crystal  symmetry  system  functional  result  lab value
Co3Ni3Cu2  Pmm2  -1% isotropic strain within the (100) plane  DFT-PBEsol  volume per atom 10.5 Å3/atom  -
PdZrP2  P4/nmm  -  DFT-PBEsol  ΔH_f -0.93 eV atom⁻¹  -
germanium selenide  -  atomically thin sheet, under an in-plane biaxial strain of +1.5%  DFT (LDA)  EA 3.71 eV  -
Sr2InNbO6  Amm2  -  SevenNet-0 (machine-learned potential)  volume per atom 14.5 Å3/atom  Sr2InNbO6 (P21/c): volume = 13.35 Å³/atom (diffraction)
Ga2TeSe  -  atomically thin sheet  DFT-PBEsol  mean nearest-neighbour distance 2.497 Å; separation of the outermost nuclei along the surface normal 4.870 Å; a 3.903 Å; mean distance between the gallium site and the 4 closest atoms 2.531 Å  -
Sr2HfTiO6  Amm2  +1.5% biaxial strain in the (001) plane  vdW-DF-cx  electron effective mass m* 1.94 m_e  -
nickel monosilicide  Pmmn  +1.2% isotropic strain within the (100) plane  DFT-PBEsol  lowest optical phonon frequency at Γ (imaginary shown as negative) 174.7 cm-1  -
In2TeS  R-3m  P = 0.5 GPa  DFT-PBE  density of states within about 0.2 eV of the Fermi energy 0.514 states/eV per atom; average Fermi velocity 6.983 10⁵ m/s  -